Calculated properties

GGA-PBEsol run on ZnGa₂O₄ (zinc gallate) (Cmcm) finished: effective mass of electrons = 0.20 m0
r2SCAN meta-GGA run on Cd₂Be₂S₃Se (Amm2) finished: effective mass of electrons = 0.24 m0
PET-OMAD-S (machine-learned potential) run on MgGa2Se4 (P-42m) (remark: without LO-TO splitting) finished: highest-frequency Γ mode without LO–TO splitting = 298 1/cm
SevenNet-l3i5 (machine-learned potential) run on RbNa₅H₆ (P6̄2m) finished: highest phonon frequency at q = 0 for the cell used in the calculation = 990.8 1/cm
PET-OMat-S (machine-learned potential) run on wurtzite zinc selenide, (112̄0) in-plane biaxial strain of +2%, no out-of-plane cell relaxation finished: elastic strain energy = 7.438 meV per atom, average in-plane stress (tensile positive) = 2.431 GPa
vdW-DF-cx run on MgLu₃C (Pm3̄m) finished: lowest Γ-point phonon frequency excluding acoustic modes (imaginary reported as negative) = 82.29 1/cm
rigid-ion Morse (force field) run on Ba₂SrNiO₄ (C2/c) (remark: doubtful: it relaxed to a cell whose proportions differ from the given one's by over 8%) finished: bulk elastic modulus = 62 GPa
GGA-PBEsol run on Co2SbAsO2 (P21) finished: bulk elastic modulus = 159 GPa
r2SCAN meta-GGA run on Zr2AgAs4 (P-4m2) finished: density = 7.027 g/cc, mean nearest-neighbour distance = 2.693 Å, lattice parameter along the a axis = 3.740 Å, cell parameter along the c axis = 9.966 Å, mean distance between the silver site and the 4 closest atoms = 2.641 Å
r2SCAN meta-GGA run on Lu₂Pb₂O₇ (Fd3̄m) finished: theoretical direct band gap = 1.391 eV
HSE06 hybrid DFT run on Ta2NbN3 (Amm2) finished: DOS within ~0.4 eV of EF = 0.027 states/eV per atom
HSE06 hybrid DFT run on NaAgHgSiSeTe₃ (P1) finished: effective mass of electrons = 0.15 m0
MACE-MPA-0+D3(BJ) (machine-learned potential) run on CaPbGa₂O₅ (Cm) finished: polycrystalline shear modulus in the Voigt-Reuss-Hill approximation = 45.65 GPa, polycrystalline Young's modulus (Hill) = 121.3 GPa, highest phonon frequency at q = 0 for the cell used in the calculation = 699.7 1/cm, ΔH_mix relative to Ca₂Ga₂O₅ (Ima2) and Pb₂Ga₂O₅ (Ima2) = 16.36 meV per atom, Poisson's ratio (Hill) = 0.328, longitudinal sound velocity vl (polycrystalline) = 5.224 km s⁻¹
OFR2 run on NbPdS₂ (P6̄m2) finished: DOS within ~0.2 eV of EF = 0.511 states/eV per atom, avg. Fermi velocity vF = 3.461 10⁵ m/s
r2SCAN meta-GGA run on RhTeS₂ (C2/m), +0.8% equibiaxial strain in (001) (remark: without LO-TO splitting) finished: highest-frequency Γ mode without LO–TO splitting = 357 1/cm
r2SCAN+D3(BJ) run on InAlSe₂Te (Cm), +0.8% equibiaxial strain in (001) (remark: without LO-TO splitting) finished: highest-frequency Γ mode without LO–TO splitting = 317 1/cm
LAK run on GaAlB₂N₄ (R3m), -0.5% equibiaxial strain in (0001) finished: theoretical direct band gap = 4.320 eV
GGA-PBEsol run on Hf₃NbNi₂ (Fmm2) (remark: without LO-TO splitting) finished: highest-frequency Γ mode without LO–TO splitting = 261 1/cm
r2SCAN meta-GGA run on RePt₈ (I4/mmm) finished: lowest Γ-point phonon frequency excluding acoustic modes (imaginary reported as negative) = 77.89 1/cm
r2SCAN+SOC run on B2 TiCo (Pm-3m) finished: DOS within ~0.4 eV of EF = 0.644 states/eV per atom, largest atomic spin magnetic moment = 1.380 μB, largest orbital moment magnitude on any atom = 0.039 μB
SCAN+rVV10 run on Ti₂Cr₂CN (Imma) finished: DOS within ~0.4 eV of EF = 0.442 states/eV per atom, ΔH_mix relative to TiCrN (P4/nmm) and TiCrC (P4/nmm) = -7.878 meV per atom
GGA-PBEsol run on RaBaSe2 (R-3m) (remark: without LO-TO splitting) finished: highest-frequency Γ mode without LO–TO splitting = 132 1/cm
vdW-DF-cx run on YLuGa2Te6 (Cm) finished: mh* (harmonic average over directions) = 0.316 m0
GGA-PBEsol run on YSc₂GaN (P4/mmm) (remark: without LO-TO splitting) finished: highest-frequency Γ mode without LO–TO splitting = 510 1/cm
HSE06 hybrid DFT run on La₂Pt₂Al (Immm) finished: theoretical band gap = 0.00 eV
GGA-PBEsol run on LiLuSTe (P3m1) finished: elastic modulus C13 = 25.69 GPa, elastic modulus C33 = 62.30 GPa, elastic modulus C44 = 5.70 GPa, Poisson's ratio (Hill) = 0.350, longitudinal sound velocity vl (polycrystalline) = 3.304 km s⁻¹, transverse acoustic velocity vT in polycrystalline form = 1.586 km s⁻¹
GGA-PBEsol run on tetragonal BaNi2As2 (I4/mmm) finished: DOS within ~0.2 eV of EF = 0.760 states/eV per atom, isotropically averaged Drude plasma energy = 4.620 eV, bare in-plane plasma frequency ωp,ab = 5.124 eV, ωp ∥ c = 3.395 eV, orientation-averaged ρλ product = 11.07 10⁻¹⁶ Ω m², basal-plane ρλ = 8.828 10⁻¹⁶ Ω m²; vs expt.: plasma energy 4.67 eV (single crystal, in the basal plane, 300 K, reflectance), plasma energy 4.33 eV (roughly, in the basal plane, from the sum rule up to 7,500 cm⁻¹, at 300 K, by optical reflectance, on a single crystal)
r2SCAN+D3(BJ) run on Te₄As₃PI₄ (P3m1), uniaxial strain ε = +0.8% along [11̄00] finished: average volume per atom = 31.5 Å3/atom
MS1 run on Mg₃ZnTe₄ (P4̄3m), +1.5% equibiaxial strain in (111) finished: average volume per atom = 33.4 Å3/atom
HSE06 hybrid DFT run on Cu₂YGaS₄ (I4̄) finished: average volume per atom = 21.1 Å3/atom
r2SCAN meta-GGA run on HgGa₂Se₄ (mercury gallium selenide) (P4̄2m) finished: lowest Γ-point phonon frequency excluding acoustic modes (imaginary reported as negative) = 41.91 1/cm
EAM (force field) run on Au3Ag2 (C2/m) finished: lowest Γ-point phonon frequency excluding acoustic modes (imaginary reported as negative) = 63.30 1/cm